Simulation summary

We ran PBEsol on HfTi2Cr2N5 (R3m) (-3.6% biaxial strain in the (10-10) plane, other dimensions held) and found that its magnetization M is 0.36 μB/atom. When RuTiTaO<sub>6</sub> (P4<sub>2</sub>nm, No. 102) (-1.5% (001) biaxial strain) is calculated with BEEF-vdW, the magnetization M is 0.11 μB/atom. When TaCo<sub>4</sub>Cu (F-43m, No. 216) ((001) plane strained biaxially by +4.5%, remaining dimensions unchanged) is calculated with BEEF-vdW (remark: doubtful), the magnetization M is 0.66 μB/atom. We ran LAK on Nb<sub>2</sub>VN<sub>3</sub> (I4/mmm, No. 139) and found that its magnetization M is 0.28 μB/atom. We ran mTASK on Rb<sub>2</sub>NiCl<sub>5</sub> (I4mm, No. 107) and found that its magnetization M is 0.12 μB/atom. When Ag<sub>2</sub>CrSe<sub>2</sub>F (Pmmn, No. 59) (alternating spin-up and spin-down (010) planes) is calculated with PBEsol, the magnetization M is 0.00 μB/atom. When CoPd<sub>5</sub> (Cmmm, No. 65) is calculated with optB88-vdW+SOC, the magnetization M is 0.61 μB/atom. We ran HSE06 on Y<sub>6</sub>FeBi<sub>2</sub> (P-62m, No. 189) (in the Y<sub>6</sub>FeSb<sub>2</sub> lattice) and found that its magnetization M is 0.09 μB/atom. When Pb₂FeMoO₆ (I4/m) is calculated with mBEEF, the magnetization M is 0.40 μB/atom. When RbIn<sub>2</sub>TiCl<sub>6</sub> (R3, No. 146) (-0.75% (0001) biaxial strain) is calculated with HSE06, the magnetization M is 0.10 μB/atom. We ran HSE06 on vanadium monoselenide (P6<sub>3</sub>/mmc, No. 194) (uniaxial [1-100] strain of +1.6%) (remark: not the ground state) and found that its magnetization M is 1.50 μB/atom. We ran PBEsol on SrRuFeO6 (P-31c) (-1.5% biaxial strain in the (0001) plane) (remark: doubtful) and found that its magnetization M is 0.00 μB/atom. When CoPtPdCu (F-43m, No. 216) is calculated with r2SCAN, the magnetization M is 0.66 μB/atom. We ran PBEsol+SOC on Hf<sub>3</sub>VCo<sub>4</sub> (P4/mmm, No. 123) and found that its magnetization M is 0.50 μB/atom. We ran vdW-DF-C09 on cubic manganese sesquioxide and found that its magnetization M is 1.60 μB/atom. When CoNi<sub>5</sub> (Cmmm, No. 65) is calculated with BEEF-vdW, the magnetization M is 0.80 μB/atom. When Co<sub>7</sub>Ag (Fm-3m, No. 225) is calculated with r²SCAN+rVV10, the magnetization M is 1.64 μB/atom. We ran PBEsol+SOC on KNdO<sub>2</sub> (R-3m, No. 166) and found that its magnetization M is 0.74 μB/atom. We ran WC on Cr<sub>4</sub>SnS<sub>8</sub> (F-43m, No. 216) (parallel (FM) spin order) and found that its magnetization M is 0.88 μB/atom. When Nb<sub>3</sub>TaCo<sub>4</sub> (P4/mmm, No. 123) is calculated with WC, the magnetization M is 0.83 μB/atom. We ran PBEsol on Fe2In3 (P-3m1) and found that its magnetization M is 0.85 μB/atom. When Rb<sub>2</sub>MnFeC<sub>6</sub>N<sub>6</sub> (Fm-3m, No. 225) (in the Cs<sub>2</sub>MnFeC<sub>6</sub>N<sub>6</sub> lattice) is calculated with LDA (remark: doubtful: a control may not isolate what it is meant to, or may not be quite as described), the magnetization M is 0.31 μB/atom. We ran BEEF-vdW on Mn5Ni6Si (Immm) and found that its magnetization M is 1.77 μB/atom. In experiments on FeB (Pnma), the saturation moment per atom is 0.55 μB (beta-FeB type, 4 K, magnetometry). We ran HSE06 on B27 iron monoboride and found that its magnetization M is 1.45 μB/atom.